Simulation summary

[SCAN] Hf3SSe5 (R3), (0001) in-plane biaxial strain of +0.5%: theoretical smallest direct gap = 1.559 eV
[r²SCAN] defect chalcopyrite ZnIn2Se4, (001) in-plane biaxial strain of +1.5%: V/N = 27.8 A^3/atom; vs measured: unstrained ZnIn2Se4 (I-4): volume = 26.60 Å³/atom (diffraction)